formula  symmetry  system  measured  functional  remark  result
Mg₂Si (magnesium silicide)  P6₃/mmc  -  -  LDA (VWN)+SOC  -  average DOS within approximately ±0.2 eV of the Fermi level 0.417 states/eV per atom
AgTaWMo  Pmmm  -  -  DFT (r2SCAN)  -  formation energy from the elements 0.4 eV/atom
YScO₄  Cm  -  -  DFT (LDA)  doubtful  electron effective mass 1.13 m_0
Pb₂MgN₆C₆O₆  R3̄  -  -  DFT (PBEsol)  doubtful: the cell isn't fully relaxed  lowest optical-branch frequency at the BZ center (negative for an imaginary mode) 59.13 cm-1; average electronic part of the relative permittivity 4.512; mean long-wavelength refractive index 2.124; extraordinary minus ordinary refractive index -0.459
ThOHI  R3̄m  -  -  RS-DDH  -  computed E_g 4.1 eV
Pb2TiSnO6  P4mm  -  -  DFT (r2SCAN)  -  unit-cell parameter a 4.000 Å; unit cell dimension c 8.187 Å; theoretical density 8.582 g/cm³; average nearest-neighbour interatomic distance 2.080 Å
Nb2CSi  P63/mmc  -  -  HSE12  -  elastic constant C33 390.0 GPa; elastic constant C44 215.4 GPa; Hill-averaged Poisson ratio 0.270; aggregate compressional wave velocity V_P 7.651 km s⁻¹; transverse acoustic velocity v_T in polycrystalline form 4.293 km s⁻¹; Debye temperature Θ_D from the average sound velocity 595.3 K
MgB₂C₂  Pnnm  -  -  CHGNet 0.3.0 (machine-learned potential)  -  atomic volume 9 Å³/atom
OsHBr₆  C2/m  pressurized to 2 GPa  -  rVV10  -  atomic volume 24 Å³/atom
Ga₂BAs₃  I4̄m2  +3% equibiaxial strain in (001), other strain components zero  -  HSE12  -  computed direct band gap 1.407 eV
IrPt  Pmma  keeping the CoPt lattice  -  DFT (LDA)  -  average DOS within approximately ±0.2 eV of the Fermi level 1.273 states/eV per atom
Li2LaAlO4  I-42m  -  -  HSE06+BSE  doubtful  E_b (lowest direct exciton) 0.946 eV; spectral position of the lowest-energy bright exciton 5.891 eV; n(589 nm) with excitonic effects 1.967
In₂Al₅Sb₄As₃  R3m  pressurized to 2 GPa  -  PET-OMAD-S+D3(BJ) (machine-learned potential)  without LO-TO splitting  maximum zone-center phonon frequency (no LO-TO splitting) 376 cm-1
SrZrAs₂O₈  C2/m  -  -  DFT (PBEsol)  -  atomic volume 15 Å³/atom
MgFePt₂  P4/mmm  +1% equibiaxial strain in (001), other strain components zero  -  EAM (force field)  doubtful: it relaxed to a cell whose proportions differ from the given one's by over 8%  total energy per atom referenced to zero strain 2.535 meV per atom; average in-plane stress (tensile positive) 2.563 GPa
CuV₂Te₄  C2/m  -  -  hybrid DFT (HSE06)  -  average DOS within approximately ±0.2 eV of the Fermi level 0.280 states/eV per atom; electron spin polarization in an energy window around E_F 0.81 %; highest spin moment of any atom 2.195 Bohr magnetons
MgZnO₂  R3̄m  strained +3.6% in shear between [0001] and [112̄0]  MgZnO2 (alloy, P63mc): band gap 4.5 eV (film)  hybrid DFT (HSE06)  -  computed direct band gap 4.769 eV
LiGeP₂  I4̄2d  -  -  r²SCAN+SOC  -  atomic volume 21 Å³/atom
K₂AlInO₄  P2/m  -  -  DFT (LDA)  -  electron effective mass 0.35 m_0
Bi₃SbSe₂Te₄  R3m  uniaxial strain ε = -0.75% along [11̄00]  -  vdW-DF3-opt1  -  computed E_g 0.5 eV
Er₂In₂S  R3̄m  -  -  DFT (r2SCAN)  -  net spin moment 1.1 μB per atom
MnFe₂In  Fm3̄m  -  -  PBEsol+DMFT  not the ground state  long-time d-shell moment in the paramagnet (maximum over sites) 3.382 Bohr magnetons; maximum equal-time d-shell moment 3.581 Bohr magnetons
RuPSe  P2₁/c  keeping the RuAsSe lattice  -  DFT (r2SCAN)  -  computed E_g 0.3 eV
SrMgO₂  P4/nmm  -  -  MACE-MPA-0+D3(BJ) (machine-learned potential)  without LO-TO splitting  maximum zone-center phonon frequency (no LO-TO splitting) 612 cm-1
ScCo₂Sn  Fm3̄m  pressurized to 10 GPa  ScCo2Sn (Fm-3m) at ambient pressure: saturation moment per atom 0.255 μB (at 4.2 or 5 K)  DFT (LDA)  -  net spin moment 0.2 μB per atom
V₇Ru  Im3̄m  -  -  r²SCAN+SOC  -  average DOS within approximately ±0.2 eV of the Fermi level 1.361 states/eV per atom
Sn₄Ge₇Si  P3m1  -  -  SOGGA  -  formation energy from the elements 0.1 eV/atom
YInO₃ (yttrium indium oxide)  Pnma  +1.6% equibiaxial strain in (010), other strain components zero  -  DD-r²SCANH  -  computed direct band gap 5.051 eV
Pt5GaP  P4/mmm  -4.5% uniaxial strain along [110], other dimensions held  -  DFT (PBEsol)  without LO-TO splitting  maximum zone-center phonon frequency (no LO-TO splitting) 401 cm-1
Ta₂Se₅  Cmmm  -  -  SevenNet-0 (machine-learned potential)  -  formation energy from the elements -0.5 eV/atom
LaLuP₂  P4/mmm  -  -  hybrid DFT (HSE06)  -  elastic constant C33 191.6 GPa; elastic constant C44 46.26 GPa; Hill-averaged Poisson ratio 0.217; aggregate compressional wave velocity V_P 5.020 km s⁻¹; transverse acoustic velocity v_T in polycrystalline form 3.019 km s⁻¹; Debye temperature Θ_D from the average sound velocity 341.4 K
antiperovskite Ba₃SnO  -  -  volume 32.34 Å³/atom (diffraction)  AM05  -  atomic volume 32 Å³/atom